Calculated properties

compound  symmetry  system  theory  result  experiment
Ag$_4$AlGa$_3$Se$_8$  C2, monoclinic  -  N12-SX  calculated smallest direct gap 1.577 eV  -
CS$_2$  P4$_2$/mnm, tetragonal  at 2 gigapascals  evGW0@r2SCAN  calculated smallest direct gap 5.176 eV  -
La2Hf2O7  C2/m  -  DD-r2SCANH  calculated smallest direct gap 6.914 eV  -
Ga7N2P5  I-4m2  +1.5% uniaxial strain along [001]  SCAN+rVV10  calculated smallest direct gap 0.574 eV  -
Sn4Se3Te  -  sheet  HSE12s  calculated smallest direct gap 1.425 eV; orientationally averaged effective hole mass (harmonic average) 0.178 mₑ  -
SnCl$_2$F  I4/mmm, tetragonal  fixed PbCl$_2$F cell  HSE06  calculated smallest direct gap 3.270 eV  -
BaLuCuS2Se  Cmcm  -  SCAN0  calculated smallest direct gap 3.010 eV  -
Sc$_2$C$_3$N$_6$  R$\bar{3}$c, rhombohedral  at 5 gigapascals  mBEEF  calculated smallest direct gap 3.922 eV  -
CsPo  Pbam, orthorhombic  +2% equibiaxial strain in (001)  DD-r2SCANH  calculated smallest direct gap 1.694 eV  -
Rb2AuRhF6  Fm-3m  on the lattice of Rb2AgRhF6  PBEsol  calculated smallest direct gap 0.602 eV  -
tetragonal CaTiO3  I4/mcm  -  GLLB-SC  calculated smallest direct gap 4.439 eV  CaTiO3 (orthorhombic perovskite, Pnma): smallest direct gap 3.5 eV (Gamma-Gamma, approximate)
BaZnO$_2$  P4/nmm, tetragonal  -  HSE06  calculated smallest direct gap 4.301 eV  -
C$_6$Br$_4$O$_6$Ru$_2$  C2/m, monoclinic  -  HSE06+D3  calculated smallest direct gap 3.588 eV  -
BaSeCl  C2/m, monoclinic  -  sX-LDA  calculated smallest direct gap 2.527 eV  -
ZnBrI  P63mc  at 4 GPa  PBEsol+D3(BJ)  calculated smallest direct gap 2.143 eV  -
Cs$_2$SeI$_6$  Fm$\bar{3}$m, cubic  -  HSE06  calculated smallest direct gap 1.813 eV  -
Ba2Ca2SbBiSe  I4mm  -  HSE06  calculated smallest direct gap 1.070 eV  -
21H-SiC  P3m1, trigonal  (0001) biaxial strain, ε$_∥$ = +2%, ε$_⊥$ = 0  DD-r2SCANH  calculated smallest direct gap 4.029 eV  unstrained SiC (cubic, F-43m): smallest direct gap 6.0 eV (300 K)
Sn$_3$Pb$_3$Se$_2$Te$_4$  Cm, monoclinic  -  HSE06  calculated smallest direct gap 0.516 eV  -
CTe2  Cmce  -  r2SCAN  calculated smallest direct gap 1.342 eV  -
Al$_2$Te$_3$  I4$_1$md, tetragonal  uniaxial strain ∥ [110]: +3.6%, transverse dimensions constant  revPBE0  calculated smallest direct gap 3.344 eV  unstrained Al2Te3 (wurtzite, P63mc): optical gap 2.2 eV (300 K)
YTaO$_4$  P$\bar{4}$m2, tetragonal  fixed BiTaO$_4$ cell  r2SCAN  calculated smallest direct gap 3.162 eV  unstrained YTaO4 (C2/c): optical gap 5.0 eV (single crystal, absorption edge from Tauc plots of polarized transmittance)
K$_2$CaSnSe$_4$  P2/m, monoclinic  -  HSEsol  calculated smallest direct gap 0.704 eV  -
Sc$_3$Ga$_2$Al$_2$N$_7$  R3m, rhombohedral  uniaxial strain ∥ [11$\bar{2}$0]: +2.4%, transverse dimensions constant  HSE06  calculated smallest direct gap 2.489 eV; orientationally averaged effective hole mass (harmonic average) 0.548 mₑ; strain energy per atom 8.173 meV atom⁻¹; stress along the uniaxial loading direction (positive for tension) 10.80 GPa  -